First-principles data

- tetragonal WPtAg (P4/nmm, tetragonal), biaxially strained by -2.4% in the (001) plane: EAM (force field) energy relative to the unstrained structure 6.209 meV atom⁻¹, average of the two in-plane principal stresses (tension taken as positive) -2.833 GPa
- trigonal FrRbAg2Te2 (P-3m1, trigonal), shear strain of +2.25% between the [11-20] and [1-100] directions: HISS calculated direct gap E_g,dir 1.476 eV, energy relative to the unstrained structure 1.056 meV atom⁻¹, shear stress 0.407 GPa
- rhombohedral SrIn2SnO6 (R3, rhombohedral): DFT (PBEsol) (remark: doubtful) directionally averaged hole effective mass (harmonic mean) 3.603 m_e
- tetragonal CaMgAsH (P4/nmm, tetragonal): DFT (PBEsol) elastic constant C13 30.48 GPa, elastic constant C33 55.10 GPa, elastic constant C44 31.46 GPa, Poisson's ratio (Voigt–Reuss–Hill average) 0.228, polycrystalline longitudinal sound velocity 5.167 km/s, transverse wave speed c_T in a polycrystalline solid 3.067 km/s
- cubic LaScAl2 (Fm-3m, cubic): r2SCAN meta-GGA average DOS within approximately ±0.2 eV of the Fermi level 0.393 states/eV per atom, Fermi-surface average of v_F 4.809 10⁵ m/s, ħω_p (directional average) 3.623 eV, ρ_0λ averaged over transport directions 22.52 10⁻¹⁶ Ω m²
- ZrTi (P4/mmm): DFT (PBEsol) average DOS within approximately ±0.4 eV of the Fermi level 1.581 states/eV per atom, ω_max(Γ) of the simulation cell 220.2 1/cm, ΔH_mix from the Fm-3m end members Zr and Ti 37.44 meV atom⁻¹
- tetragonal ReFe2Ni (P4/mmm, tetragonal), at p = 2.5 GPa: MACE-MPA-0 (machine-learned potential) (remark: doubtful: it relaxed to a cell whose proportions differ from the given one's by over 8%) lowest optical phonon frequency at Γ (imaginary shown as negative) 112.4 1/cm
- monoclinic Cu2Ga2SeTe3 (C2, monoclinic): DFT (PBEsol) lattice parameter a 13.08 angstrom, unit-cell edge length b 5.885 angstrom, c-axis lattice parameter 5.880 angstrom, D_calc 5.961 g cm⁻³, average nearest-neighbour interatomic distance 2.466 angstrom, lattice angle β of the conventional cell 116.3 °
- rhombohedral Ba2LaTaO6 (R-3, rhombohedral), biaxially strained by -1.2% in the (10-10) plane: r2SCAN meta-GGA lowest optical phonon frequency at Γ (imaginary shown as negative) 58.20 1/cm
- orthorhombic ScPdCu (Cmcm, orthorhombic): DFT-LDA average DOS within approximately ±0.2 eV of the Fermi level 0.711 states/eV per atom
- orthorhombic Mg3HfZr2Ir3In3 (Imm2, orthorhombic): HSE06 hybrid DFT enthalpy of formation -0.61 eV atom⁻¹
- Tl2SBr3Cl3 (Fmm2): DFT (PBEsol) enthalpy of formation -0.57 eV atom⁻¹
- HfZr2Co3Zn3In3 (Imm2): HSEsol calculated direct gap E_g,dir 0.373 eV
- Ti3MoN4 (P-6m2), on the lattice of W3MoN4: DFT (PBEsol) resistivity ρ at 300 K 55.0 μΩ cm
- ZnZrBi (P4/nmm): HSE06 hybrid DFT volume 22.7 A^3/atom
- trigonal Li3LaSb2 (P-3m1, trigonal), using the Li3LaBi2 cell parameters: r2SCAN meta-GGA (remark: without LO-TO splitting) highest optical phonon frequency at Γ 341 1/cm
- tetragonal ordered Mg0.5Cd0.5S (P-4m2, tetragonal): r2SCAN meta-GGA total (electronic + ionic) dielectric constant 7.5
- YRhGe3 (I4mm): HSE06 hybrid DFT enthalpy of formation -0.75 eV atom⁻¹
- rhombohedral ordered Mg0.5Zn0.5Te (R3m, rhombohedral): DSH calculated band gap E_g 2.67 eV
- TiIrZnAl (F-43m): PET-OMat-S (machine-learned potential) shear modulus (VRH average) 47.65 GPa, E_Hill 130.5 GPa, elastic constant C11 183.3 GPa, elastic constant C12 157.5 GPa, elastic constant C44 105.0 GPa, Poisson's ratio (Voigt–Reuss–Hill average) 0.369
- rhombohedral Mg2Zn3Al (R-3m, rhombohedral), biaxially strained by +0.8% in the (0001) plane: PET-OMAD-S (machine-learned potential) (remark: without LO-TO splitting) highest optical phonon frequency at Γ 355 1/cm
- V2B3 (Cmcm), +2% biaxial strain in the (001) plane: SOGGA11 volume 9.0 A^3/atom [measured: unstrained V2B3 (Cmcm): volume 8.41 Å³/atom (diffraction)]
- tetragonal MoAlSb (I4mm, tetragonal): PET-OMAD-S (machine-learned potential) volume 16.8 A^3/atom
- tetragonal Au2AgZn (P4/mmm, tetragonal), at p = 6 GPa: DFT (PBEsol) volume 15.5 A^3/atom